First-principles data

CrAlO2Cl2 (space group Pmm2) | rev-vdW-DF2 | mean atomic volume: 15 Å^3/atom
HfVO₄ (space group Pc), (001) in-plane biaxial strain of -1% | PET-OMat-S (machine-learned potential) | mean atomic volume: 11 Å^3/atom
LiCdPtSn (space group F4̄3m) | PBEsol | mean atomic volume: 17 Å^3/atom
zirconium digermanide (space group Fddd) | PBEsol | mean atomic volume: 18 Å^3/atom; vs experiment: ZrGe2 (Cmcm): volume = 17.78 Å³/atom (diffraction)
SiGe₇ (space group Pmm2) | MACE-MPA-0 (machine-learned potential) | mean atomic volume: 23 Å^3/atom
3C-germanium carbide | LDA | mean atomic volume: 11 Å^3/atom
BST50 (space group Pm) | PBE | mean atomic volume: 13 Å^3/atom
TiMo₃ (space group R3̄m) | MACE-MPA-0 (machine-learned potential) | mean atomic volume: 16 Å^3/atom
ZnSc2GeO6 (space group P-6m2) | r2SCAN | mean atomic volume: 11 Å^3/atom
zinc blende indium(III) antimonide (space group F4̄3m), +2.4% uniaxial deformation along [111] | rev-vdW-DF2 | mean atomic volume: 37 Å^3/atom; vs experiment: unstrained InSb (F-43m): volume = 33.85 Å³/atom (diffraction)
Ag₃Cu₃Sn₂ (space group Pm), (100) in-plane biaxial strain of +2% | PBEsol | mean atomic volume: 16 Å^3/atom
Bi₄Se₃Te₃ (space group Pm), (001) in-plane biaxial strain of +0.5% | GFN1-xTB (tight binding) | mean atomic volume: 27 Å^3/atom